First-principles data

We ran the study of adsorption in HSE06+D4 (starting from r²SCAN's structures) on D022-Ga3Ti(112) surface and found that its adsorption energy of H by HSE06+D4 is -0.37 eV.
When ZnRhY in Pnma is calculated with r2SCAN, the volume is 18.7 Å³ per atom.
We ran the study of adsorption in HSE06+D4 (starting from r²SCAN's structures) on Zn2CdTe3(010) surface in Cc and found that its adsorption energy of CO by HSE06+D4 is -0.32 eV.
When Ru4TaTi2Sc in P4/mmm is calculated with r2SCAN, the bulk modulus is 218 GPa.
When Al2Mo3Si4(001) surface in C2 (slab: large) is calculated with the study of adsorption in BEEF-vdW (on RPBE's structures), the spread of the adsorption energy of H2O over BEEF-vdW's ensemble is 0.17 eV, the spread of the adsorption energy of NH3 over BEEF-vdW's ensemble is 0.16 eV and the spread of the adsorption energy of H2O less that of NH3 over BEEF-vdW's ensemble is 0.03 eV.
We ran an optimally tuned hybrid with spin-orbit coupling on delta-tungstic oxide and found that its calculated band gap is 3.32 eV. When it is measured, the band gap is 2.75 eV (triclinic delta).
When AgSc2Si2 in P4/mbm is calculated with r2SCAN, the calculated band gap is 0.00 eV.
When VNi8 in I4/mmm is calculated with PBEsol, the energy of formation is -0.14 eV per atom.
We ran r2SCAN on Ag16Cu8OsO32P7 in P1 and found that its volume is 12.9 Å³ per atom.
When SbTe2(01-11) surface in P-3m1 is calculated with r²SCAN+D4, the work function is 4.76 eV.
When ULa6O12 in R-3 is calculated with HSE06, the calculated least direct gap is 3.74 eV.
We ran a hydrogen-like model (on r²SCAN+rVV10's band mass) on the Li interstitial in InMg2AgSe4 in Cm (remark: a hydrogen-like estimate) and found that its defect's donor level, below the conduction-band bottom is 0.03 eV and its defect's deepest level, from the nearer band edge is 0.03 eV.
When the O interstitial in Zn2Ba2P3 in C2/m is calculated with r²SCAN+rVV10, the binding energy of one added O atom is 3.07 eV, the volume that one added O atom takes up is 3.6 Å³ and the change of the cell's net moment with one O atom added is 0.00 μB.
We ran r2SCAN on GaZn3Cu6 in P2_1/m and found that its energy of formation is -0.09 eV per atom.
We ran G0W0 with spin-orbit coupling on Si19Te8 in R3c and found that its calculated band gap is 1.32 eV.
We ran r2SCAN on the Be interstitial in AlB2-type zirconium boride and found that its binding energy of one added Be atom is -5.73 eV, its volume that one added Be atom takes up is 10.5 Å³ and its change of the cell's net moment with one Be atom added is 0.00 μB.
When Pt8Ti in I4/mmm is calculated with r²SCAN+rVV10, the energy of formation is -0.49 eV per atom.
We ran r²SCAN+rVV10 on Hg2Mg3Se5 in C2 and found that its net moment is 0.00 μB per atom.
We ran r2SCAN on Tb2SiO4Se(100) surface in Pbcm and found that its surface energy is 0.71 J/m².
We ran PBEsol on spinel zinc gallium oxide(310) surface in Fd-3m (remark: may be polar) and found that its surface energy is 1.46 J/m².
When the (0001) face of FeSi2 (iron disilicide) in P6_222 (NSP calculation) is calculated with r²SCAN+rVV10, the surface energy is 0.52 J/m².
When Cs15SrTa8I48 in C2 is calculated with r²SCAN+rVV10 (remark: the magnetic order is undecided), the largest atomic moment is 0.94 μB, the magnetisation is 0.03 T, the size of the spin polarisation at Fermi level is 100 % and the lead of parallel spins over the best other order is 2 meV per magnetic atom.
We ran r²SCAN+D4 on 1T-titanium(IV) selenide in P-3m1 and found that its net moment is 0.00 μB per atom.
When AlLa2N3 in C2/c is calculated with r2SCAN, the volume is 15.3 Å³ per atom.